Simulation summary

Formula & Symmetry & Case & Theory & Remark & Result & measured \\
\hline
cesium vanadium telluride (CsVTe2) & C2/c & - & optPBE-vdW & - & formation energy per atom -0.7 eV per atom & - \\
Al1 B2 N3 & P6_3mc & - & GGA-PBEsol & - & volume 7 Å³ per atom & - \\
ScCuSSe & P3m1 & - & r²SCAN & - & formation energy per atom -1.4 eV per atom & - \\
magnesium manganese nickel carbide (MgMnNi2C) & P4/mmm & - & LDA & not the ground state & net spin moment 0.2 μB per atom & - \\
intermetallic BaPd2 & P6/mmm & - & GGA-PBEsol & - & lowest optical phonon frequency at Γ (imaginary shown as negative) 70.97 cm-1 & - \\
CuGaSe2 & Pm & at 0.5 GPa & LDA & - & volume 20 Å³ per atom & CuGaSe2 (I-42d) at ambient pressure: volume = 21.76 Å³/atom (293 K, diffraction) \\
Al4 N1 P3 & P-4m2 & - & GGA-PBEsol & - & hole effective mass (harmonic mean over directions) 0.365 m_e; arithmetic mean of the Voigt and Reuss shear moduli 51.78 GPa; Young's modulus (Voigt–Reuss–Hill average) 132.9 GPa; elastic tensor component C11 187.8 GPa; elastic tensor component C12 55.07 GPa & - \\
Ba2Au3Si & Pmm2 & - & HSE & - & lowest optical phonon frequency at Γ (imaginary shown as negative) 50.53 cm-1 & - \\
Mg2ZrS3O & Cm & - & LDA & - & conduction-band effective mass 1.91 m_e & - \\
SrAg2S2 & I41/amd & +2% uniaxial strain along [110], other dimensions held & r²SCAN & - & energy relative to the unstrained structure 1.522 meV/atom; uniaxial stress (tension positive) 1.004 GPa & - \\
HfTi3Ga2N2 & P3m1 & on the lattice of HfV3Ga2N2 & LDA & - & electronic DOS in a window of about ±0.2 eV centered on the Fermi energy 0.342 states/eV per atom & - \\
intermetallic TaRhCo & P6_3/mmc & -1.5% equibiaxial strain in (0001) & MGGAC & - & electronic DOS in a window of about ±0.2 eV centered on the Fermi energy 0.885 states/eV per atom & - \\
Cd1 Cu2 Hf1 Se2 Te2 & Fmm2 & +1% equibiaxial strain in (001) & HSE & - & computed bandgap energy 1.6 eV & - \\
Ga1 I2 In1 Se2 & Cm & -1.5% equibiaxial strain in (010) & HSE06+D3(BJ) & - & lowest optical phonon frequency at Γ (imaginary shown as negative) 32.06 cm-1 & - \\
intermetallic TiIn3 & I4/mmm & - & LDA & - & lowest optical phonon frequency at Γ (imaginary shown as negative) 81.99 cm-1 & - \\
L21 MnCo2Ti & - & - & LDA & - & electronic DOS in a window of about ±0.2 eV centered on the Fermi energy 0.642 states/eV per atom; Fermi velocity averaged over the Fermi surface 2.570 10⁵ m/s; degree of spin polarisation around EF 1.61 %; largest local spin magnetic moment μ_spin 2.786 μB & - \\